{"compound": "cubic Yb-Ni-Au compound YbNi4Au", "space_group": "F-43m", "method": "PBEsol", "wavenumber of the lowest-lying optical phonon at the Brillouin zone centre (negative if imaginary) [cm^-1]": 104.9}
{"compound": "CsSbBr6", "space_group": "R-3", "system": "on the lattice of CsSbCl6", "method": "HSE06", "calculated minimum vertical band gap [eV]": 2.227}
{"compound": "cubic vanadium iridium germanide (VIrGe)", "space_group": "F-43m", "method": "LDA", "remark": "doubtful: the gap is so narrow that the bands may be inverted", "electron effective mass [m_0]": 0.34}
{"compound": "monoclinic Zn6TeS4Se", "space_group": "Cm", "method": "PBEsol", "electron effective mass [m_0]": 0.14}
{"compound": "defect zinc-blende Si3P4", "system": "biaxially strained by -0.75% in the (110) plane", "method": "PBEsol", "volume [Å3/atom]": 18.0}
{"compound": "monoclinic calcium thallium indium chloride (CaTlInCl4)", "space_group": "Cm", "method": "optPBE-vdW", "ΔH_f [eV/atom]": -1.79}
{"compound": "K2NiF4-type barium orthostannate", "method": "PBEsol", "volume [Å3/atom]": 16.2, "experimental value": "volume = 16.17 Å³/atom (diffraction)"}
{"compound": "cubic ordered VGe0.25Sn0.75", "space_group": "P-43m", "method": "HSE06", "remark": "not the ground state", "volume [Å3/atom]": 30.2}
{"compound": "trigonal Hf3Se2Te4", "space_group": "P-3m1", "method": "rVV10", "volume [Å3/atom]": 29.4}
{"compound": "monoclinic Ta2WGeSi5", "space_group": "C2", "method": "PBEsol", "bulk elastic modulus [GPa]": 202}
{"compound": "CAsO3", "space_group": "R-3m", "method": "rVV10", "calculated minimum vertical band gap [eV]": 1.271}
{"compound": "hexagonal Pt3Ni3Ge2Si", "space_group": "P-62m", "method": "LDA", "near-Fermi-level density of states (DOS, window half-width ≈ 0.2 eV) [states/eV per atom]": 0.292}
{"compound": "orthorhombic Zr2Ti2PdPt3Si4", "space_group": "Fmm2", "method": "PBEsol", "ΔH_f [eV/atom]": -0.94}
{"compound": "cubic Ta-Mo-W compound TaMoW2", "space_group": "Fm-3m", "method": "LDA", "calculated band gap E_g [eV]": 0.00}
{"compound": "tetragonal Ca-Ti-Ir compound CaTiIr2", "space_group": "P4/mmm", "method": "PBEsol", "basal-plane ρλ [10⁻¹⁶ Ω m²]": 14.61, "ρλ product along [001] [10⁻¹⁶ Ω m²]": 9.432, "Poisson's ratio (Voigt–Reuss–Hill average)": 0.297, "longitudinal acoustic velocity (polycrystalline average) [km s⁻¹]": 4.540, "transverse sound velocity v_t of the polycrystalline aggregate [km s⁻¹]": 2.437, "Debye temperature from elastic constants [K]": 317.0}
{"compound": "tetragonal Li2HgSiSe4", "space_group": "I-42m", "method": "PBEsol", "mean high-frequency relative permittivity": 6.960, "orientationally averaged refractive index in the long-wavelength limit": 2.638}
{"compound": "ZnBiCl", "space_group": "Cmcm", "method": "r2SCAN+D3(BJ)", "ΔH_f [eV/atom]": -0.57}
{"compound": "rhombohedral AuGeAs", "space_group": "R3m", "method": "PBEsol", "remark": "doubtful", "mean high-frequency relative permittivity": 14.05, "orientationally averaged refractive index in the long-wavelength limit": 3.749}
{"compound": "GaAl6As7", "space_group": "R3m", "method": "PBEsol", "wavenumber of the lowest-lying optical phonon at the Brillouin zone centre (negative if imaginary) [cm^-1]": 37.38}
{"compound": "rhombohedral magnesium cadmium zinc telluride (MgCdZn2Te4)", "space_group": "R3m", "method": "r2SCAN-L", "calculated minimum vertical band gap [eV]": 1.248}
{"compound": "orthorhombic ordered Ti0.5Zr0.5O2", "space_group": "Pmc21", "method": "GW (G0W0 from r2SCAN)", "calculated band gap E_g [eV]": 4.90, "experimental value": "Ti0.5Zr0.5O2 (alloy, Pbcn): band gap = 3.65 eV (diffuse reflectance at room temperature)"}
{"compound": "monoclinic Ag2HgPbSTe3", "space_group": "Cm", "method": "LDA", "wavenumber of the lowest-lying optical phonon at the Brillouin zone centre (negative if imaginary) [cm^-1]": 25.88}
{"compound": "tetragonal titanium cobalt germanide (TiCo2Ge)", "space_group": "I4/mmm", "method": "SOGGA11", "near-Fermi-level density of states (DOS, window half-width ≈ 0.4 eV) [states/eV per atom]": 0.604, "near-E_F spin polarization [%]": -5.71, "largest atomic spin magnetic moment [μ_B]": 1.014}
{"compound": "orthorhombic Ga5AlP4As2", "space_group": "Pmm2", "method": "r²SCAN", "volume [Å3/atom]": 21.1}
{"compound": "trigonal Hg5ZnS2Te4", "space_group": "P3m1", "method": "r²SCAN", "volume [Å3/atom]": 31.0}
{"compound": "rhombohedral cesium hexachloroniobate(V)", "space_group": "R-3", "system": "P = 8 GPa", "method": "CHGNet 0.3.0 (machine-learned potential)", "volume [Å3/atom]": 23.0}
{"compound": "cubic aluminum arsenate", "space_group": "Fd-3m", "method": "HSE06", "volume [Å3/atom]": 10.4, "experimental value": "AlAsO4 (P3121): volume = 13.68 Å³/atom (diffraction)"}
{"compound": "Ga2AlN3", "space_group": "I-4m2", "system": "at 10 GPa", "method": "PBEsol+D3(BJ)", "calculated band gap E_g [eV]": 2.81, "experimental value": "Ga2AlN3 (alloy, P63mc): band gap = 4.09 eV (film, photoluminescence peak)"}
{"compound": "monoclinic Ca2O2BrCl2", "space_group": "C2/m", "method": "PBEsol", "transverse sound velocity v_t of the polycrystalline aggregate [km s⁻¹]": 2.188, "Debye temperature from elastic constants [K]": 264.9}
{"compound": "tetragonal K6Au4BrCl", "space_group": "I4/mmm", "method": "BEEF-vdW", "volume [Å3/atom]": 33.5}
{"compound": "orthorhombic cadmium lead sulfide (CdPb2S3)", "space_group": "Immm", "system": "biaxially strained by -0.8% in the (001) plane", "method": "r²SCAN", "maximum first-shell bond length around sulfur [Å]": 3.060, "out-of-plane strain normal to (001) [%]": 0.636}
{"compound": "hexagonal titanium cobalt germanide (TiCoGe)", "space_group": "P63/mmc", "system": "same cell size and shape as MnCoGe", "method": "PET-OMat-S (machine-learned potential)", "wavenumber of the lowest-lying optical phonon at the Brillouin zone centre (negative if imaginary) [cm^-1]": 107.4}